DFT results

According to HSE06 hybrid DFT, Cd1 Mg2 S2 Se1 (space group R3m, no. 160) (at 4 GPa) has a calculated lowest direct band-gap energy E_dir of 2.714 eV.
According to SG4, As1 Bi1 Ca1 O6 (space group P312, no. 149) ((11-20) plane strained biaxially by -0.5%) has a calculated lowest direct band-gap energy E_dir of 1.985 eV.
At the B3LYP level, Ba1 Ca1 O4 Sr2 (space group Cmmm, no. 65) shows a calculated lowest direct band-gap energy E_dir of 4.722 eV.
At the HSE06 hybrid DFT level, Cd3Be4S6Se (space group R3m) shows a calculated lowest direct band-gap energy E_dir of 2.871 eV.
At the HSE06 hybrid DFT level, WZ InP shows a calculated lowest direct band-gap energy E_dir of 1.438 eV. Measurements on InP (P63mc) find a band gap of 1.42 eV (nanostructure, 300 K, photoluminescence).
At the RS-DDH level, O3 Te1 (space group R-3c, no. 167) (-1.5% strain applied along the [0001] axis) shows a calculated lowest direct band-gap energy E_dir of 3.382 eV.
At the rVV10 level, Ge2 Sb2 Se5 (space group R3m, no. 160) (remark: doubtful: the gap is so narrow that the bands may be crossed or inverted) shows a calculated lowest direct band-gap energy E_dir of 0.311 eV.
According to HISS, Sc5C3N (space group P63mc) has a calculated lowest direct band-gap energy E_dir of 0.837 eV.
At the DFT (PBEsol) level, beta-Mg2V2O7 (-3% biaxial strain in (010), no Poisson relaxation) shows a calculated lowest direct band-gap energy E_dir of 2.744 eV.
At the HSE06 hybrid DFT level, SrPbSn2O6 (space group R3) (-1.6% uniaxial strain along [0001]) shows a calculated lowest direct band-gap energy E_dir of 3.827 eV.
At the HSE06 hybrid DFT level, Pb5 S4 Se2 Sn1 (space group P-3m1, no. 164) ((11-20) plane strained biaxially by -1.2%) shows a calculated lowest direct band-gap energy E_dir of 0.554 eV.
At the HSE06 hybrid DFT level, Be2 Mg1 S4 Zn1 (space group P-42m, no. 111) ((001) plane strained biaxially by -1%) shows a calculated lowest direct band-gap energy E_dir of 4.153 eV, a strain energy per atom of 1.285 meV per atom and a mean in-plane normal stress in the tension-positive convention of -1.185 GPa.
At the r2SCAN meta-GGA level, Hg2Mn2S3Te (space group Pm) (on the lattice of Pb2Mn2S3Te) shows a calculated lowest direct band-gap energy E_dir of 0.298 eV.
At the r2SCAN meta-GGA level, Ag1 Ge2 S4 Y1 (space group P2/m, no. 10) shows a calculated lowest direct band-gap energy E_dir of 1.093 eV.
According to evGW0@r²SCAN, As1 Ga1 In3 P3 (space group Amm2, no. 38) has a calculated lowest direct band-gap energy E_dir of 1.300 eV.
According to rev-vdW-DF2, SnGe5S2Te4 (space group Cm) (-1% uniaxial strain along [100]) has a calculated lowest direct band-gap energy E_dir of 0.552 eV.
According to DSH, Mg1 N2 Sn1 (space group I-42d, no. 122) (+2% strain applied along the [100] axis) has a calculated lowest direct band-gap energy E_dir of 2.398 eV. In experiments on unstrained Mg1 N2 Sn1 (alloy, Fm-3m), the band gap is 2.3 eV.
According to HSE06 hybrid DFT, Ac1 Lu1 Na2 S4 (space group P2/m, no. 10) has a calculated lowest direct band-gap energy E_dir of 3.438 eV.
At the HISS level, Al1 K1 O2 (space group P63/mmc, no. 194) shows a calculated lowest direct band-gap energy E_dir of 7.447 eV.
At the HSE06 hybrid DFT level, Al2 As1 In3 Sb4 (space group R3m, no. 160) (at 1 GPa) shows a calculated lowest direct band-gap energy E_dir of 0.363 eV.
According to rVV10, Li2TiI6 (space group R-3) has a calculated lowest direct band-gap energy E_dir of 0.656 eV.
According to r²SCAN+D3(BJ), rhombohedral Bi2Se3 (-1.5% strain applied along the [0001] axis) has a calculated lowest direct band-gap energy E_dir of 0.538 eV. As measured, unstrained Bi2Se3 (tetradymite, R-3m) has a band gap of 0.27 eV (298 K).
According to DFT-LDA, La2O2Se (space group P-3m1) has a calculated lowest direct band-gap energy E_dir of 2.455 eV.
At the AM05 level, TlCdBiCl6 (space group P312) shows a calculated lowest direct band-gap energy E_dir of 3.584 eV.
At the DD-r²SCANH+SOC level, Li2 Rb2 Se1 Te1 (space group Imma, no. 74) (+2% strain applied along the [001] axis) shows a calculated lowest direct band-gap energy E_dir of 3.845 eV.
At the HSE06 hybrid DFT level, SrCa3S4 (space group P4/mmm) (+1.5% uniaxial strain along [110], other dimensions held) shows a calculated lowest direct band-gap energy E_dir of 3.446 eV, a strain energy per atom of 2.010 meV per atom and a σ (uniaxial, tension positive) of 1.714 GPa.
According to GW (G0W0 from HSE06), As1 Rh1 Ti1 (space group F-43m, no. 216) has a calculated lowest direct band-gap energy E_dir of 2.221 eV.
At the SOGGA11 level, Zn2SiO4 (space group I-42d) shows a calculated lowest direct band-gap energy E_dir of 3.309 eV. As measured, Zn2SiO4 (willemite, R-3) has a band gap of 5.4 eV.
According to HSE06 hybrid DFT, As1 Mg2 P3 Sn2 (space group C2, no. 5) ((001) plane strained biaxially by +0.75%) has a calculated lowest direct band-gap energy E_dir of 1.851 eV, a strain energy per atom of 0.894 meV per atom and a mean in-plane normal stress in the tension-positive convention of 0.744 GPa.
At the EV93 level, Ag1 In1 Mg2 Se4 (space group I-42m, no. 121) ((100) plane strained biaxially by +0.75%) shows a calculated lowest direct band-gap energy E_dir of 1.761 eV.
At the MVS level, SiSe2 (space group I-42d) (at 3 GPa) shows a calculated lowest direct band-gap energy E_dir of 2.846 eV.
According to r²SCAN+D3(BJ), Cd1 Mg1 S3 Zn1 (space group Cm, no. 8) has a calculated lowest direct band-gap energy E_dir of 2.614 eV.